When Ni₂PI (R-3m) is calculated with PBE, the density is 6.902 g/cm^3, the average nearest-neighbor distance ⟨d_NN⟩ is 2.440 Å, the a-axis length is 3.660 Å, the cell parameter along the c axis is 17.13 Å and the mean bond length between the Ni site and its 3 nearest neighbours is 2.289 Å.
We ran optB88-vdW on LaIrSi₃ (I4mm) (biaxially strained by -2% in the (001) plane) and found that its cell volume per atom is 18 A^3/atom. Measurements on unstrained LaIrSi3 (I4mm) find a volume of 18.04 Å³/atom (diffraction).
When HfMn2 (P63/mmc) is calculated with PBE (remark: doubtful: it includes the strain energy of another functional's geometry), the E_form is -0.3 eV/atom. In the lab, it shows a formation enthalpy of -61 kJ/mol, or -0.21 eV per atom (give or take 0.021, by direct synthesis calorimetry).
We ran PBEsol on NbAg (Cmmm) and found that its cell volume per atom is 17 A^3/atom.
We ran PBEsol on Si3C2Ge (P3m1) (at 15 GPa) and found that its cell volume per atom is 12 A^3/atom.
We ran PBE on B1 InN (under 6 GPa pressure) (remark: without LO-TO splitting) and found that its highest Γ-point phonon frequency is 279 1/cm. Experimentally, InN (F-43m) has a highest zone-centre phonon of 457 cm⁻¹ (film, Raman scattering).
When IrCo3Si4 (R3) is calculated with rVV10, the lowest zone-centre optic mode frequency (negative when imaginary) is 132.7 1/cm.
We ran PET-OMat-S (machine-learned potential) on NbTaN₂ (P-6m2) and found that its E_form is -1.2 eV/atom.